Simulation summary

- TiTeSe (P-3m1): r2SCAN width of the photon-energy range with indefinite permittivity 0.00 eV, chroma √(a*² + b*²) 7, L* 66, a* (CIE 1976 L*a*b*) 6, b* value 4, lowest plasma energy ħω_p over all polarisations 0.64 eV
- Li5Ti3Ge2B5O20 (C2): r2SCAN volume per atom 10 Å³ per atom
- Na5H5B6O14 (P-1, No. 2): HSE06 (remark: without LO-TO splitting) maximum zone-center phonon frequency (no LO-TO splitting) 3321 cm^-1
- MgNi3B2 (P6222): a learned potential, quasi-harmonic to first order, on a structure that the potential relaxed and DFT didn't mean linear thermal expansivity at 300 K calculated with a machine-learned force field (MLFF) 9.2 ×10⁻⁶ K⁻¹, average coefficient of linear thermal expansion between 300 and 1000 K from a machine-learned interatomic potential 10.8 ×10⁻⁶ K⁻¹, Grüneisen γ (300 K, ML potential) 1.59, constant-volume temperature derivative of pressure at 300 K from a machine-learned force field 5.31 MPa/K, linear thermal expansion coefficient along the a axis at 300 K from a machine-learning potential 9.7 ×10⁻⁶ K⁻¹, linear thermal expansion coefficient along the b axis at 300 K from a machine-learned potential 9.7 ×10⁻⁶ K⁻¹
- K2ZrS2F2 (C2/m): HSE06 calculated band gap 2.6 eV
- YSBr (Pmmn, No. 59): r2SCAN+rVV10 (remark: without LO-TO splitting) maximum zone-center phonon frequency (no LO-TO splitting) 313 cm^-1
- YbGa2Al2 (I4/mmm, No. 139): r2SCAN formation energy -0.4 eV/atom
- cesium stannate (Cs2SnO3) (Cmcm, No. 63): r2SCAN+rVV10 mass density 5.73 g cm⁻³, signed distance to the hull of all other phases (positive above) -74 meV atom⁻¹, cohesive energy per atom 4.10 eV/atom
- Tl2CdGeTe4 (I-42m): r2SCAN+rVV10 volume per atom 32 Å³ per atom [measured: volume 31.08 Å³/atom (175 K, diffraction)]
- HfOsH3 (Cmcm, No. 63), element: H: PET-OMat, harmonic (on a structure that the potential relaxed and DFT didn't) lowest Γ-point optical phonon frequency from a machine-learned potential (negative if imaginary) 76 cm^-1, maximum phonon frequency at Γ from a machine-learned interatomic potential (no NAC) 1820 cm^-1, phonon ω_min over cell-doubling q (ML potential, < 0 if imaginary) 52 cm^-1, MLIP minimum phonon frequency ω_min (negative if imaginary, otherwise 0) 0 cm^-1, highest phonon wavenumber calculated with a machine-learning force field 1825 cm^-1, ⟨ω_ph⟩ (ML potential) 696 cm^-1
- LaTh2 (Immm, No. 71): isotropic Eliashberg theory in PBEsol superconducting T_c within the isotropic approximation to Eliashberg theory 4.7 K
- Sb2TeSe2 (R3m, No. 160): HSE06 with spin-orbit coupling fraction of the CBM spin texture along a single axis (HSE06) 50 %, CBM spin splitting (HSE06) 344 meV, HSE06 band gap including spin-orbit coupling 0.08 eV, HSE06 VB-edge uniaxial spin fraction 50 %, VBM spin splitting (HSE06) 165 meV, HSE06 conduction-band-edge Rashba constant 4.39 eV Å
- β-TaON (P21/c): r2SCAN formation energy -2.2 eV/atom
- TlNbOBr4 (C2, No. 5): r2SCAN+rVV10, averaged at 300 K average hole effective mass 0.69 mₑ
- Zr8P7 (Fm-3m): r2SCAN flat-surface solar absorptance 43 %, plasmonic figure of merit −ε′/ε″ at 633 nm 0.37, reflectance R at λ = 633 nm 56 %, reflectance difference between polarizations at 633 nm 0 points, second-highest principal plasma energy divided by the highest 1
- SrGa2I4 (Cmmm, No. 65): DD-RSH-CAM with spin-orbit coupling calculated band gap 2.1 eV
- Na2SrGeO4 (Cmc21): r2SCAN high-frequency dielectric constant 2.95, frequency of the lowest Γ-point optical mode 66 cm^-1, highest optical phonon frequency for q → 0 including the nonanalytic term 762 cm^-1, average polar-mode frequency ⟨ω⟩ 113 cm^-1
- AgSiF5 (I-4, No. 82): HSE06 calculated band gap 5.0 eV
- NaSb3F10 (P63, No. 173): r2SCAN, at 0 K, by one route spontaneous polarisation 50.7 μC cm⁻²
- Mg2ZnGa2 (P4/mbm, No. 127): r2SCAN, from the optical spectrum plasma frequency of the Drude term 7.13 eV
- lead zirconium oxide (PbZrO3) (R-3c, No. 167): r2SCAN volume per atom 14 Å³ per atom [measured: PbZrO3 (Pbam): volume 14.25 Å³/atom (300 K, diffraction)]
- NaBeF3 (R-3c): r2SCAN, of the electrons alone, at long wavelengths birefringence 0.012, refractive index 1.336
- CsMgP (P4/nmm, No. 129): r2SCAN+rVV10 volume per atom 28 Å³ per atom
- ZrSn2F8 (C2/m, No. 12): r2SCAN+rVV10, an upper bound polar well depth 0.0 meV atom⁻¹, barrier height ΔE for switching the polarization from +P to −P 0.0 meV atom⁻¹
- KScCr2O8 (P-3): r2SCAN formation energy -2.4 eV/atom
- Th5SbTe4 (I4/m, No. 87), compare: mixture: LDA against the same mixture ΔE_LDA vs. competing-phase mixture 80 meV atom⁻¹
- PbSn3Te4 (Pm-3m, No. 221): r2SCAN volume per atom 33 Å³ per atom
- Th3OsGa2Al3 (P-62m, No. 189): r2SCAN magnetic moment per atom 0.0 μB/atom
- molybdic oxide (MoO3) (R3c, No. 161): r2SCAN, of the electrons alone refractive index 2.286, birefringence 0.234 [measured: MoO3 (Pnma): refractive index 2.3]
- zinc dichloride (ZnCl2) (I-42d, No. 122): r2SCAN high-frequency dielectric constant 2.99
- InAlTe3 (R3m, No. 160): r2SCAN+rVV10 volume per atom 32 Å³ per atom
- KTlBi2S4 (P2/m, No. 10): r2SCAN+rVV10 conduction-band density of states effective mass 0.23 mₑ, electron effective mass in the lightest direction 0.19 mₑ, electron effective mass in the heaviest direction 0.40 mₑ, energy separation to the next conduction band at the CBM 0.55 eV, hole DOS mass 0.23 mₑ, m_h* along the lightest direction 0.23 mₑ